DFT results

DFT (r2SCAN) predicts that Hg3S2Se [#157] has a ΔHf of -0.23 eV per atom.

DFT (PBEsol) predicts that ordered RaZr0.5Ti0.5O3 [#225] has an arithmetic mean of the Voigt and Reuss shear moduli of 103.3 GPa, a Hill Young's modulus EH of 257.2 GPa, a max. Γ phonon freq. (computed cell) of 734.2 cm⁻¹, a Hill-averaged Poisson ratio of 0.245, a longitudinal wave velocity of the polycrystalline aggregate of 6.112 km/s and a polycrystalline transverse sound velocity of 3.554 km/s.

DFT (PBEsol) gives Cd2BeSeTe2 [Imm2] a directionally averaged hole effective mass (harmonic mean) of 0.192 m_0, an arithmetic mean of the Voigt and Reuss shear moduli of 18.95 GPa, a Hill Young's modulus EH of 50.50 GPa, a Hill-averaged Poisson ratio of 0.333 and a longitudinal wave velocity of the polycrystalline aggregate of 3.656 km/s.

r2SCAN+SOC predicts that WC-type ZrS [P-6m2] (-1% biaxial strain in the (10-10) plane) has a volume of 17.7 Å³/atom. When unstrained ZrS (P4/nmm) is measured, the volume is 19.88 Å³/atom (diffraction).

B3PW91 gives Au2HgSiS3Te [Cm] (+1.5% biaxial strain in the (001) plane) a total energy per atom referenced to zero strain of 1.129 meV/atom and an average in-plane stress (tensile positive) of 0.512 GPa.

mBEEF predicts that VTiGe [#189] has a ΔHf of -0.57 eV per atom.

DD-r2SCANH predicts that RaBaSrSe3 [C2/m] has a calculated bandgap energy of 3.64 eV.

vdW-DF2 gives 2H-tin(IV) sulfide (-0.8% strain applied along the [11-20] axis) a calculated minimum direct band gap of 0.574 eV. Experimentally, unstrained SnS2 (CdI2 type (C6), P-3m1) has a smallest direct gap of 2.88 eV (direct transition, optical absorption).

r2SCAN-L gives Ra2TlTaO6 [Fm-3m] a calculated bandgap energy of 2.28 eV.

PBEsol+DMFT predicts that VTiSi [#129] has a highest long-lived on-site d-electron moment in the paramagnetic (PM) phase of 0.145 μ_B, a largest unscreened (instantaneous) d-shell local moment of 1.832 μ_B and a mass enhancement m*/m of 1.217.

DFT-LDA predicts that PtSn2S3Se3 [#8] (-1% biaxial strain parallel to (001)) (remark: doubtful: it relaxed to a cell whose proportions differ from the given one's by over 8%) has a calculated bandgap energy of 0.21 eV.

HISS predicts that barium orthogermanate [#139] (+1% strain applied along the [001] axis) has a calculated bandgap energy of 5.26 eV.